## In2Ga2AsSb3 in R3m, neutral Ga vacancy (next to 1 As and 3 Sb), 32-atom cell, from the pure elements
PET-OMAD-S (machine-learned potential) results
ΔEf: 2.31 eV

## Sc2O3(0001) surface in R-3c, 9.6 Å film
PBEsol results
theoretical energy gap: 4.14 eV
lab value: bulk Sc2O3 (Ia-3): band gap = 5.9 eV (single crystal)

## Mn2CoNi(110) surface in P4/mmm, 6.1 Å film
PW91 results
theoretical energy gap: 0.00 eV

## InB2AlP4 in Amm2
PBEsol results
bulk elastic modulus: 108 GPa

## L11 NiCu(11-20) surface in R-3m, 7.4 Å film
PBEsol results
surface energy per unit area: 2.36 J m⁻²

## InCu3O2(0001) surface in R-3m, 6.5 Å film
PBEsol+D3(BJ) results
remark: doubtful: it includes the strain energy of another functional's geometry
surface energy per unit area: 0.40 J m⁻²

## NaMoSO(11-20) surface in R3m, 6.1 Å film
PBEsol results
work function Φ: 3.09 eV

## fluorite CdF2 in Fm-3m
PBEsol results
cell length a: 5.384 Å
density ρ: 6.402 g cm⁻³
mean nearest-neighbour (NN) spacing: 2.331 Å
closest atom–atom distance: 2.331 Å
lab value: a = 5.4 Å (fluorite, 298 K), density = 6.33 g/cm³ (298 K)

## TiGeO4 in Cmmm
LDA results
average volume per atom: 9.6 Å3/atom

## rocksalt RbH
HSE06@PBE results
theoretical largest gap near EF: 3.863 eV
theoretical energy gap between occupied and unoccupied states: 3.863 eV
lab value: optical gap = 4.91 eV (at an unstated temperature, by optical transmission)

## NiCo2Si6 in Immm
PBE results
average volume per atom: 13.0 Å3/atom

## HfW2TiO8(010) surface in Cmmm, 6.9 Å film
r2SCAN results
remark: doubtful: it includes the strain energy of another functional's geometry
surface energy per unit area: 1.08 J m⁻²

## LiAlO2 in P41212
WC results
ΔEf: -2.76 eV atom⁻¹
lab value: formation enthalpy = -1190 kJ/mol (298 K, Kubaschewski's thermochemical tables)

## Zr2FeCo3 in R-3m
PBE results
N(E) within ~0.4 eV of EF: 1.157 states/eV per atom
spin polarization near the Fermi level: -26.82 %
max. atomic spin moment ms: 2.009 Bohr magnetons

## orthorhombic PdSe2 in Pbca, (100) surface, 9.5 Å film
PBEsol results
N(E) within ~0.2 eV of EF: 0.428 states/eV per atom

## TaWMo2Se8 in Pmm2, Se-site Sb (next to 1 Mo and 2 W), 1 in 16
PBE+D3(BJ) results
remark: doubtful
N(E) within ~0.4 eV of EF: 0.395 states/eV per atom